Computed values

monoclinic MgAs2P2 (P2_1/c) by PET-MAD-S 1.6+D3(BJ) (machine-learned potential) -> atomic volume 21.0 Å³/atom
NbSi5C6 (P3m1) by r²SCAN -> atomic volume 11.0 Å³/atom
cubic MgCs2GeCl6 (Fm-3m) by GGA-PBEsol -> atomic volume 27.1 Å³/atom
rhombohedral CdPb3Se3Te (R3m) by GGA-PBEsol -> atomic volume 27.9 Å³/atom
VAu (P4/nmm) by r²SCAN -> atomic volume 15.5 Å³/atom
orthorhombic Pb3ZnS2Se2 (Pmm2) by GGA-PBEsol -> atomic volume 25.1 Å³/atom
tetragonal Al2CuAgTe4 (I-42m) by LDA -> atomic volume 27.4 Å³/atom
tetragonal ordered Sr0.75Ca0.25RuP (I4mm) by r²SCAN -> atomic volume 23.8 Å³/atom
tetragonal Cu2RhMo (P4/mmm) by WC -> atomic volume 13.2 Å³/atom
cubic cobalt triantimonide (Im-3), at p = 1 GPa by r²SCAN -> atomic volume 23.0 Å³/atom; vs expt.: CoSb3 (Im-3) at ambient pressure: volume 23.05 Å³/atom (diffraction)
tetragonal MgHf5 (P4/mmm) by HSE -> atomic volume 22.8 Å³/atom
tetragonal Cd2AsI (I-42d) by r2SCAN-L -> atomic volume 34.3 Å³/atom
trigonal SnMgSeO6 (P312) by r2SCAN+D3(BJ) -> atomic volume 10.9 Å³/atom
rhombohedral Zn3RuCd2 (R-3m) by GGA-PBEsol -> atomic volume 15.7 Å³/atom
orthorhombic CaCsBr2Cl (Cmmm) by r²SCAN -> atomic volume 35.2 Å³/atom
trigonal LaMg2As2 (P-3m1) by GGA-PBEsol -> atomic volume 23.6 Å³/atom
AgMgBi (C2/m) by r²SCAN -> atomic volume 25.0 Å³/atom
cubic AlB3N4 (P-43m) by TM -> atomic volume 7.0 Å³/atom
tetragonal Ag3ScY2 (P4/mmm) by r²SCAN -> atomic volume 22.5 Å³/atom
tetragonal AgPtZr4 (P4/mmm) by GGA-PBEsol -> atomic volume 20.1 Å³/atom
tetragonal NiPtIr2 (I-4m2), biaxial ε∥ = +0.75%, (001) plane by PET-OMat-S (machine-learned potential) -> atomic volume 14.0 Å³/atom
monoclinic In6Zn3Hf2La (C2/m) by GGA-PBEsol -> atomic volume 20.8 Å³/atom
orthorhombic magnesium orthosilicate (Cmc2_1), biaxial ε∥ = +2.4%, (001) plane by SevenNet-l3i5 (machine-learned potential) -> atomic volume 9.3 Å³/atom; vs expt.: unstrained Mg2SiO4 (Pnma): volume 10.37 Å³/atom (295 K, diffraction)
trigonal Ga5InN5Sb (P3m1) by LDA -> atomic volume 14.4 Å³/atom
hexagonal AlAuZr (P6_3/mmc), uniaxially strained by +1.5% along [11-20] by BEEF-vdW -> atomic volume 18.8 Å³/atom
Ac4N2S3 (C2/m) by r²SCAN -> atomic volume 28.2 Å³/atom
orthorhombic Zn3Au2CuPd6 (Cmmm) by GGA-PBEsol -> atomic volume 14.3 Å³/atom
orthorhombic ordered CsNa0.5Li0.5Te0.25Se0.75 (Fmm2), at p = 4.5 GPa by HSE -> atomic volume 28.4 Å³/atom
trigonal SnAg2STe2 (P3m1) by SG4 -> atomic volume 23.0 Å³/atom
tetragonal In2CuAgSe4 (I-4), at p = 4 GPa by PET-MAD-S 1.6 (machine-learned potential) -> atomic volume 24.6 Å³/atom
cubic ScNi (Pm-3m) by r²SCAN -> atomic volume 15.6 Å³/atom; vs expt.: volume 15.94 Å³/atom (diffraction)
tetragonal Al5CuTi2 (P4/mmm) by EAM (force field) -> atomic volume 16.4 Å³/atom